{"compound": "Cu4Cd2TiSnSe4Te4", "space_group": "Amm2", "method": "DFT-HSE06", "remark": "doubtful: it includes the strain energy of another functional's geometry", "formation energy [eV/atom]": -0.5}
{"compound": "CdZnO2", "space_group": "Cmc21", "method": "BEEF-vdW", "remark": "doubtful: it includes the strain energy of another functional's geometry", "formation energy [eV/atom]": -1.2}
{"compound": "Zr₄CuGa", "space_group": "P4/mcc, No. 124", "method": "r2SCAN+rVV10", "formation energy [eV/atom]": -0.3}
{"compound": "SrMgSi₄", "space_group": "P6/mmm, No. 191", "method": "DFT-r2SCAN", "formation energy [eV/atom]": -0.1}
{"compound": "HfTi3C2N2", "space_group": "R3m", "method": "r2SCAN+SOC", "remark": "doubtful: it includes the strain energy of another functional's geometry", "formation energy [eV/atom]": -1.5}
{"compound": "GaB₄As₂P₂Sb", "space_group": "P1, No. 1", "method": "optPBE-vdW", "remark": "doubtful: it includes the strain energy of another functional's geometry", "formation energy [eV/atom]": 0.0}
{"compound": "MnAg₇AuCu₂", "space_group": "Cm, No. 8", "method": "DFT-HSE06", "remark": "doubtful: it includes the strain energy of another functional's geometry", "formation energy [eV/atom]": 0.0}
{"compound": "Hf3Ta2Se10", "space_group": "C2/m", "system": "sheet, 1 layer", "method": "r2SCAN+D3(BJ)", "formation energy [eV/atom]": -1.2}
{"compound": "CoPtZn₂", "space_group": "Fm3̄m, No. 225", "method": "DFT-HSE06", "remark": "doubtful: it includes the strain energy of another functional's geometry", "formation energy [eV/atom]": -0.2}
{"compound": "Sc₃SnO", "space_group": "P4/mbm, No. 127", "method": "optB86b-vdW", "remark": "doubtful: it includes the strain energy of another functional's geometry", "formation energy [eV/atom]": -1.7}
{"compound": "BaBe₂ZnB₂O₆F₂", "space_group": "P3̄, No. 147", "method": "DFT-PBEsol", "formation energy [eV/atom]": -2.8}
{"compound": "BaNi₃", "space_group": "R3̄m, No. 166", "method": "BEEF-vdW", "remark": "doubtful: it includes the strain energy of another functional's geometry", "formation energy [eV/atom]": 0.0}
{"compound": "Ca₃Pd₂Au", "space_group": "P4/mmm, No. 123", "method": "DFT-HSE06", "remark": "doubtful: it includes the strain energy of another functional's geometry", "formation energy [eV/atom]": -0.7}
{"compound": "V₅Ru₂Fe", "space_group": "I4/mmm, No. 139", "method": "DFT-r2SCAN", "formation energy [eV/atom]": -0.2}
{"compound": "VNi₃", "space_group": "P6₃/mmc, No. 194", "method": "RPA@r2SCAN", "formation energy [eV/atom]": -0.2}
{"compound": "Tb2O3", "space_group": "P-3m1", "method": "DFT-r2SCAN", "formation energy [eV/atom]": -3.8, "observed": "Tb2O3 (Ia-3): formation enthalpy = -1865 kJ/mol (powder, 298.15 K, assessed solution calorimetry)"}
{"compound": "Ti₃VAl₂N₂", "space_group": "P3m1, No. 156", "method": "DFT-HSE06", "remark": "doubtful: it includes the strain energy of another functional's geometry", "formation energy [eV/atom]": -1.2}
{"compound": "MgCuZn2Se4", "space_group": "I-42m", "method": "r2SCAN+D3(BJ)", "remark": "doubtful: it includes the strain energy of another functional's geometry", "formation energy [eV/atom]": -0.7}
{"compound": "In₃GaP₃Sb", "space_group": "Amm2, No. 38", "method": "r2SCAN+rVV10+SOC", "formation energy [eV/atom]": -0.3}
{"compound": "Zr₂TaSe₂S₃Te", "space_group": "Cm, No. 8", "method": "MACE-MPA-0 (machine-learned potential)", "remark": "doubtful: it includes the strain energy of another functional's geometry", "formation energy [eV/atom]": -1.2}
{"compound": "Sc₅CuSe₅S₃", "space_group": "Cm, No. 8", "method": "PET-MAD-S 1.6 (machine-learned potential)", "formation energy [eV/atom]": -1.8}
{"compound": "Hf₂NiAsP", "space_group": "P6₃/mmc, No. 194", "method": "DFT-PBEsol", "formation energy [eV/atom]": -1.1}
{"compound": "LaTe₂S", "space_group": "Cmcm, No. 63", "method": "rVV10", "formation energy [eV/atom]": -1.4}
{"compound": "HgO", "space_group": "P3₂21, No. 154", "method": "DFT-r2SCAN", "remark": "doubtful: it includes the strain energy of another functional's geometry", "formation energy [eV/atom]": -0.4, "observed": "formation enthalpy = -21.4 kcal/mol, or -0.464 eV/atom (hexagonal, 298 K)"}